ScNiZnSn (F-43m) | r2SCAN | intrinsic resistivity at 300 K: 33.3 uOhm cm
antifluorite Be2C, temperature: 300 | r²SCAN+rVV10 | r2SCAN Boltzmann-transport lattice thermal conductivity κ_l along the best-conducting direction at room temperature: 112.60 W/m·K | isotropic average of the lattice thermal conductivity tensor at room temperature without isotopic disorder (phonon Boltzmann equation, r2SCAN meta-GGA): 113.73 W/m·K | four-phonon scattering fraction for heat-carrying modes at room temperature from the Boltzmann transport equation with r2SCAN: 8.5 % | phonon mean free path at 50% cumulative lattice thermal conductivity at room temperature (BTE, r2SCAN): 63.1 nm | κ_lat along the a axis at room temperature from the phonon Boltzmann equation in r2SCAN: 112.60 W/m·K | lattice thermal conductivity along the b axis at room temperature (BTE, r2SCAN): 112.60 W/m·K; vs observed: thermal conductivity = 21 W/(m K) (cubic, 293 K)
Cu4Ge3O8 (R-3m) | HSE06 | calculated minimum direct energy gap: 2.03 eV
BeB2S4 (I-4), (100) surface plane | r2SCAN | γ_surf: 0.68 J/m2
PbHfS3 (Cmcm), (023) surface plane | r²SCAN+rVV10 (remark: perhaps lowered by a distortion) | γ_surf: 0.56 J/m2
Ba6Gd2Te3O18 (Immm) | r2SCAN | shear modulus: 60 GPa | elastic modulus: 154 GPa
ZnBeSiTe4 (I-4), (100) surface plane | r2SCAN | γ_surf: 0.33 J/m2
Mg2AlF7 (P-1) | r2SCAN | total magnetic moment per atom: 0.00 Bohr magnetons per atom
Ba4InO (Cmcm) | vdW-DF3-opt2 (remark: the magnetic order is undecided) | largest atomic magnetic moment: 0.05 μB | volume magnetization μ_0M: 0.06 T | absolute value of the spin polarization at E_F: 28 %
Cs5OsTa4OF29 (P1) | r²SCAN+rVV10 | shear modulus: 8 GPa | elastic modulus: 21 GPa
LiPtAl2 (Fm-3m) | r2SCAN | shear modulus: 69 GPa | elastic modulus: 177 GPa
BiNbO4 (C2/c) | HSE06 | volume: 13.1 Å³ per atom; vs observed: BiNbO4 (P-1): volume = 13.55 Å³/atom (diffraction)
GaSe (Pnnm) | HSE06 | calculated minimum direct energy gap: 2.16 eV | calculated band-gap energy (incl. SOC): 1.72 eV; vs observed: GaSe (mixed γ-ε): smallest direct gap = 2.13 eV (single crystal, 1.5 K, at zone centre, mixed γ-ε stacking, exciton series fit); GaSe (phase not stated): band gap = 2.0 eV
LaYNi4As4 (P4/mmm) | r2SCAN | total magnetic moment per atom: 0.00 Bohr magnetons per atom
Zn2Ga2O5 (R3m) | r2SCAN | compression modulus: 184 GPa
tetragonal Fe2B (I4/mcm) | r²SCAN+DMFT at 600 K with a fixed double counting | change in resistivity ρ on lowering the assumed scattering rate from Γ to Γ/10: 18 % | paramagnetic DMFT electronic thermal conductivity at 600 K: 19.3 W/m·K